We ran SCAN on PbHfO3 [Pbam] and found that its volume is 14 Å³/atom. In experiments on it, the volume is 14.10 Å³/atom (100 K, diffraction). We ran PBE0 on Heusler Co2MnGe and found that its volume is 13 Å³/atom. When RbCuZrSe3 [Cmcm] is calculated with HSE06+D3, the volume is 24 Å³/atom. We ran PBE+D3 on Fe3Al2Si3O12 [Ia-3d] (remark: D3 may have made this false) and found that its volume is 10 Å³/atom. As measured, Fe3Al2Si3O12 (Ia-3d) has a volume of 9.57 Å³/atom (293 K, diffraction). When LiCa3OsO6 [R-3c] is calculated with PBE+D3, the volume is 12 Å³/atom. Measurements on LiCa3OsO6 (R-3c) find a volume of 12.17 Å³/atom (290 K, diffraction). When Fe7C3 [Pnma] is calculated with RPBE, the volume is 9 Å³/atom. Experiment gives it a volume of 9.31 Å³/atom (diffraction). When InBr [Cmcm] is calculated with RPBE (remark: it relaxed far from the starting structure), the volume is 51 Å³/atom. When it is measured, the volume is 32.67 Å³/atom (diffraction). We ran AM05 on demicheleite-(Cl) (BiSCl) [Pnma] (remark: it relaxed far from the starting structure) and found that its volume is 29 Å³/atom. In the lab, it shows a volume of 25.79 Å³/atom (diffraction). We ran rVV10 on ScNi [Pm-3m] and found that its volume is 16 Å³/atom. Experimentally, it has a volume of 15.94 Å³/atom (diffraction). We ran MS2 on HfMo2 [Fd-3m] and found that its volume is 18 Å³/atom. In experiments on it, the volume is 17.93 Å³/atom (diffraction). When B3 BeTe is calculated with rVV10, the volume is 23 Å³/atom. We ran SCAN on Ag3CuS2 [I41/amd] and found that its volume is 18 Å³/atom. In experiments on it, the volume is 18.41 Å³/atom (diffraction).